{"compound": "ordered HfS1.8Se0.2", "space_group": "P3m1, #156", "system": "Se_S^{0} defect (site 9 of 9), periodic cell with 45 atoms", "method": "HSE06@PBE", "calculated widest gap near the Fermi level [eV]": 1.222, "calculated gap between filled and empty levels [eV]": 1.222}
{"compound": "wurtzite gallium(III) phosphide", "space_group": "P63mc, #186", "system": "P_Ga^{0} defect, periodic cell with 36 atoms", "method": "GGA-PBE", "calculated widest gap near the Fermi level [eV]": 0.288, "calculated gap between filled and empty levels [eV]": 0.288, "measured": "GaP (P63mc): band gap = 2.19 eV (nanostructure, film, 10 K, photoluminescence excitation)"}
{"compound": "LaYTa2O8", "space_group": "C2", "method": "HSE06@PBE", "calculated widest gap near the Fermi level [eV]": 5.861, "calculated gap between filled and empty levels [eV]": 5.861}
{"compound": "CGe5Si6", "space_group": "Cm, #8", "system": "P_Ge defect (site 1 of 3), x_P = 20%", "method": "DFT-LDA", "calculated widest gap near the Fermi level [eV]": 0.217, "calculated gap between filled and empty levels [eV]": 0.000}
{"compound": "Al4In7GaN12 (aluminum indium gallium nitride)", "space_group": "P3m1, #156", "system": "Ga_In^{0} defect (site 1 of 3), periodic cell with 24 atoms", "method": "HSE06@PBE", "calculated widest gap near the Fermi level [eV]": 1.544, "calculated gap between filled and empty levels [eV]": 1.544}
{"compound": "SSe3TeZn5", "space_group": "Imm2, #44", "system": "V_Zn^{0} defect (site 2 of 5), periodic cell with 30 atoms", "method": "r²SCAN", "calculated widest gap near the Fermi level [eV]": 0.915, "calculated gap between filled and empty levels [eV]": 0.915}
{"compound": "ordered MoSe1.5Te0.5", "space_group": "P3m1, #156", "method": "GGA-PBE", "calculated widest gap near the Fermi level [eV]": 0.568, "calculated gap between filled and empty levels [eV]": 0.568, "measured": "MoSe1.5Te0.5 (alloy, P63/mmc): optical gap = 1.42 eV (1 layer, photoluminescence peak)"}
{"compound": "Li3SbS3", "space_group": "R-3", "system": "neutral H interstitial, 28-atom cell", "method": "HSE06@PBE", "calculated widest gap near the Fermi level [eV]": 1.128, "calculated gap between filled and empty levels [eV]": 0.877, "net spin moment of the cell [μB]": 1, "largest spin moment on one atom [μB]": 0.269}